First-principles data

We ran PET-MAD-S 1.6 (machine-learned potential) on CaPd2Au4 (I4/mmm) and found that its formation energy is -0.43 eV/atom. We ran DFT-r2SCAN on Al2Ga3InSb6 (Pmm2) (remark: doubtful) and found that its mean electron effective mass is 0.13 m_e. When GaZn2AuBa (Imm2) is calculated with vdW-DF3-opt1 (remark: doubtful: it includes the strain energy of another functional's geometry), the formation energy is -0.41 eV/atom. We ran optB86b-vdW on PtPd5Co2 (I4/mmm) and found that its net magnetic moment is 0.77 μB/atom. We ran r2SCAN+SOC on Zn2AuRhPt2 (I4/mmm) and found that its formation energy is -0.32 eV/atom. We ran DFT-HSE06 on anti-ThCr2Si2-type BiGd2O2 (-0.5% axial strain in the [001] direction) and found that its density of states within about 0.2 eV of the Fermi level is 0.107 states/eV per atom, its spin polarisation near the Fermi level is -1.62 %, its largest spin moment on one atom is 6.932 μB, its energy relative to the unstrained cell is 0.182 meV/atom and its uniaxial stress, positive in tension is -0.535 GPa. We ran DFT (LDA) on Ag2CuZr (I4/mmm) and found that its calculated band gap is 0.00 eV. When ordered Hg0.75Zn0.25Se (R3m) (-1% biaxial strain parallel to (11-20)) is calculated with MACE-MPA-0 (machine-learned potential), the energy relative to the unstrained cell is 1.288 meV/atom and the mean in-plane stress, positive in tension is -0.708 GPa. When PbNa2I4 (Cmmm) (-1.2% biaxial strain parallel to (001)) is calculated with DFT-PBEsol, the volume is 37.0 Å³/atom. When Al2GeTe (I-42d) (shear strain of +0.75% between the [100] and [001] directions) is calculated with PET-MAD-S 1.6 (machine-learned potential), the energy relative to the unstrained cell is 0.178 meV/atom and the shear stress is 0.302 GPa. When Ca2PdAgP2 (P-6m2) (on the lattice of Ca2PdCuP2) is calculated with DFT-PBEsol, the phonon-limited resistivity at 300 K is 14.0 μΩ cm. When TiSiC2 (R3m) is calculated with DFT-r2SCAN, the formation energy is -0.28 eV/atom. We ran DFT-PBEsol on TiZrAg (I4mm) and found that its volume is 18.6 Å³/atom. We ran SevenNet-l3i5 (machine-learned potential) on LuAg2In (I4/mmm) and found that its formation energy is -0.35 eV/atom. When SnZnPAs (I212121) is calculated with DFT-PBEsol, the transverse speed of sound in a polycrystal is 2.670 km/s and the elastic Debye temperature is 308.4 K. We ran DFT-PBEsol on AgNiBa2As2 (P-6m2) and found that its formation energy is -0.72 eV/atom. When MoAu (Pmmn) is calculated with DFT-r2SCAN, the density of states within about 0.2 eV of the Fermi level is 0.604 states/eV per atom, the mean Fermi velocity is 4.709 10⁵ m/s, the Drude plasma energy (mean over directions) is 5.405 eV and the resistivity times mean free path, ρλ (mean over directions) is 9.827 10⁻¹⁶ Ω m². We ran PET-OMat-S (machine-learned potential) on MoTa7 (Cmmm) (-0.8% biaxial strain parallel to (010)) and found that its energy relative to the unstrained cell is 1.407 meV/atom and its mean in-plane stress, positive in tension is -1.553 GPa. We ran HSE06+D3(BJ) on BiSI (C2/m) and found that its lowest optical phonon at the zone centre (negative if imaginary) is 41.36 cm⁻¹. We ran DFT-PBEsol on vanadium aluminum carbide MAX phase (P63/mmc) (-1.5% biaxial (11-20) strain at constant perpendicular cell length) and found that its lowest optical phonon at the zone centre (negative if imaginary) is 116.5 cm⁻¹. When ScHfMo4 (F-43m) (at 2.5 GPa) is calculated with DFT-PBEsol, the volume is 17.3 Å³/atom. When theta-manganese mononitride (+1.5% axial strain in the [110] direction) is calculated with AM05, the density of states within about 0.4 eV of the Fermi level is 0.448 states/eV per atom and the largest spin moment on one atom is 3.159 μB. In the lab, unstrained MnN (theta-MnN, tetragonally distorted NaCl type, I4/mmm) shows an ordered moment of 3.3 μB (for Mn, 300 K, neutron powder diffraction). We ran DFT-HSE06 on Ga2In2PAs3 (P3m1) (6 GPa) and found that its calculated band gap is 0.85 eV. We ran SevenNet-0 (machine-learned potential) on CsLaHgBr6 (P312) (at 1 GPa) (remark: without LO-TO splitting) and found that its highest zone-center phonon frequency is 150 cm-1.